Computed values

Formula; Symmetry; System; Method; Remark; Result; experimental value
Si; P2₁/m, monoclinic; (010) slab, 11.5 Å film, hydrogen-capped; HSE; -; "nucleus-to-nucleus film thickness excluding hydrogen atoms 9.765 Å; shortest distance between non-H atoms 2.284 Å"; -
Co2Pt3Ni; P-3; neutral Co-on-Ni antisite, 36-atom cell; r²SCAN; -; "mean density of states in a window of roughly ±0.4 eV centred on EF 0.897 states/eV per atom; near-EF spin polarization -58.06 %; total spin magnetic moment of the cell 35.76 Bohr magnetons; largest single-site spin moment (m_max) 2.089 Bohr magnetons"; -
La₂MoO₆; P2₁/c, monoclinic; neutral missing molybdenum atom, 36-atom cell; HSE; -; "calculated largest energy gap near the Fermi level 2.141 eV; calculated HOMO-LUMO gap 2.141 eV; total spin magnetic moment of the cell 6 Bohr magnetons; largest single-site spin moment (m_max) 0.938 Bohr magnetons"; undoped La2MoO6 (I-42m): band gap = 3.65 eV (powder, absorption edge from reflection spectrum)
AlB2-type TiB₂; P6/mmm, hexagonal; (101̄1) slab, 12.1 Å film; r²SCAN; -; work function φ 4.55 eV; TiB2 (P6/mmm): work function = 3.95 eV (Richardson constant A = 35 A/cm2/K2, thermionic emission)
BaSrSn₃O₈; Cm, monoclinic; -; r²SCAN; -; "density ρ 5.789 g/cm3; average distance from each atom to its closest neighbor 2.135 Å; unit cell dimension a 12.25 Å; lattice parameter b 6.483 Å; unit-cell parameter c 5.456 Å; β (conventional cell) 110.2 °"; -
Mn3Ga4; R-3m; (10-11) surface, 10.6 Å film; GGA-PBEsol; -; work function φ 4.01 eV; -
CdI2-type HfS₂; -; gallium substituting for hafnium, 1 in 9; HSE06+D3(BJ); -; "calculated largest energy gap near the Fermi level 1.079 eV; calculated HOMO-LUMO gap 0.000 eV"; undoped HfS2 (CdI2-type layered hexagonal, P-3m1): band gap = 2.01 eV (single crystal, 300 K, optical absorption)
TiWB₂; Pmc2₁, orthorhombic; -; BLYP; doubtful: it includes the strain energy of another functional's geometry; enthalpy of formation -0.63 eV/atom; -
Ba₂MgPd₄Sb₃; P4̄m2, tetragonal; neutral missing palladium atom (site 1 of 3), 40-atom cell, from the pure elements; r2SCAN+SOC; -; formation energy 1.03 eV; -
triclinic La₂W₂O₉; -; -; BLYP; doubtful: it includes the strain energy of another functional's geometry; enthalpy of formation -3.07 eV/atom; formation enthalpy = -3707 kJ/mol
CdInSbSe; R3m; (11-20) surface, 11.2 Å film; r²SCAN; -; VBM depth below vacuum 5.20 eV; -
Ti₆VSb₂; P6̄2m, hexagonal; neutral nitrogen interstitial, 27-atom cell; r²SCAN; -; mean density of states in a window of roughly ±0.4 eV centred on EF 0.907 states/eV per atom; -
NiV2S4; C2/m; -; PBEsol+DMFT; -; "largest paramagnetic-state d-shell local moment at long times 0.482 Bohr magnetons; largest instantaneous d-shell magnetic moment 1.877 Bohr magnetons; quasiparticle mass enhancement 1.577"; -
Mg3NiPd2Ga3; P-62m; -; GGA-PBEsol; doubtful; mean density of states in a window of roughly ±0.4 eV centred on EF 0.396 states/eV per atom; -
Y₄AlSe₂; P2₁/m, monoclinic; neutral missing yttrium atom (next to 2 Al and 2 Se), 28-atom cell; r²SCAN; -; mean density of states in a window of roughly ±0.4 eV centred on EF 0.657 states/eV per atom; -
GaSe; P6̄m2, hexagonal; -; HSE06+D3(BJ); -; "calculated largest energy gap near the Fermi level 1.843 eV; calculated HOMO-LUMO gap 1.843 eV"; band gap = 2.03 eV (300 K, quoted from Bube 1960)